First-principles data

Calculations on Ga2NAs (R3m) with DFT (PBEsol) yield an enthalpy of formation of -0.11 eV atom⁻¹.
With DFT (PBE), we obtain for PdCo2Fe3 (Cmmm) a calculated density of 8.735 g cm⁻³, a nearest-neighbor distance averaged over all atoms of 2.477 Å, a unit cell dimension a of 4.030 Å, a lattice parameter b of 11.96 Å, a length of lattice vector c of 3.090 Å and a Pd-site bond length averaged over the 14 nearest neighbours of 2.718 Å.
Calculations on ZnCd2SeTe2 (P3m1) with DFT (PBE) yield a θ_D^el of 172.5 K.
With PBE+D3(BJ), we obtain for Re2W2S5Se3 (P3m1) an enthalpy of formation of -0.56 eV atom⁻¹.
Calculations on Fe2Li2PAs (P4mm) ((110)-plane biaxial strain: +3%) with DFT (PBE) yield a density of states within about 0.2 eV of the Fermi energy of 0.567 states/eV per atom.
With optB88-vdW, we obtain for Bi2Sb2S3Se3 (R3m) (at 2 GPa) a calculated minimum direct energy gap of 0.242 eV.
With PET-OMAD-S (machine-learned potential), we obtain for Zn4S3Se (Pm) a mean atomic volume of 20.0 Å³/atom.
With DFT (PBEsol), we obtain for ZrZn2Al (P4/mmm) a lowest zone-centre optic mode frequency (negative when imaginary) of 128.4 cm-1.
With HSE06@PBE, we obtain for Al2PAs (R3m) ([0001]–[1-100] shear strain: +1.2%) a calculated minimum direct energy gap of 2.950 eV.
With SevenNet-l3i5+D3(BJ) (machine-learned potential), we obtain for WMoS2Se2 (Pm) (+4.5% uniaxial strain along [100]) a mean atomic volume of 18.6 Å³/atom.
With r2SCAN+rVV10, we obtain for Pb2NbScF6 (Amm2) a calculated electronic band gap of 0.00 eV.
With DFT (PBEsol), we obtain for RhMnLiO4 (Imma) (ε_[100] = -2%, uniaxial) a unit cell dimension a of 5.602 Å, a lattice parameter b of 6.091 Å, a length of lattice vector c of 8.245 Å, a calculated density of 5.401 g cm⁻³, a nearest-neighbor distance averaged over all atoms of 1.922 Å and a minimum distance from Mn to its nearest neighbors of 1.897 Å.
With rev-vdW-DF2, we obtain for Ge2SbAlS5 (P3m1) an enthalpy of formation of -0.54 eV atom⁻¹.
With PET-OMAD-S (machine-learned potential), we obtain for Ta3NbC4 (Pmmm) (remark: without LO-TO splitting) a highest optical phonon frequency at Γ of 661 cm-1.
Calculations on ZnBe3Se4 (R3m) (in the unit cell of Be3ZnS4) with PBEsol0 yield a calculated minimum direct energy gap of 4.534 eV.
Calculations on Ge8Si7C (Cm) with DFT (PBE) (remark: doubtful: it includes the strain energy of another functional's geometry) yield an enthalpy of formation of 0.15 eV atom⁻¹.
Calculations on zinc-blende AlAs (F-43m) (+2.25% shear strain between [110] and [001]) with DFT (PBEsol) yield a lowest zone-centre optic mode frequency (negative when imaginary) of 351.0 cm-1 and a ⟨ε_∞⟩ of 9.585. In experiments on unstrained AlAs (zinc-blende, F-43m), the electronic permittivity is 8.2.
Calculations on MnFeCo2Ni4 (Pmm2) (+4.5% shear strain between [010] and [001]) with MEAM (force field) yield a strain energy per atom of 6.516 meV per atom and a τ of 4.128 GPa.
Calculations on HfPbO2S (P4/mmm) with DFT (PBEsol) yield a mean atomic volume of 17.1 Å³/atom.
With PET-MAD-S 1.6 (machine-learned potential), we obtain for Sn2ZnPb2Te5 (P4mm) (remark: without LO-TO splitting) a highest optical phonon frequency at Γ of 152 cm-1.
Calculations on 15R-ZnS (ε_[11-20] = -2.4%, uniaxial) with DFT (PBEsol) yield a m_h* (harmonic average over directions) of 0.421 m_e, a strain energy per atom of 3.549 meV per atom and a uniaxial normal stress (compression negative) of -2.351 GPa. Experiment gives unstrained ZnS (phase not stated) a hole mass of 0.57 m_e (average weighted mass).
With r2SCAN+D3(BJ), we obtain for Zn3CdS4 (P-43m) (in the unit cell of CdZn3Se4) a calculated minimum direct energy gap of 1.813 eV. Experiment gives Cd0.25Zn0.75S (alloy, P63mc) a band gap of 3.2 eV (film, optical absorption).
Calculations on InGaAlP3 (Cm) with MACE-MPA-0 (machine-learned potential) yield a mean atomic volume of 22.7 Å³/atom.
With PET-OMat-S (machine-learned potential), we obtain for Ni2MnSb (P4/mmm) (P4/mmm configuration, 33% heteroatomic pairs) a mean atomic volume of 14.4 Å³/atom. In the lab, Ni2MnSb (Fm-3m) shows a volume of 13.50 Å³/atom (diffraction).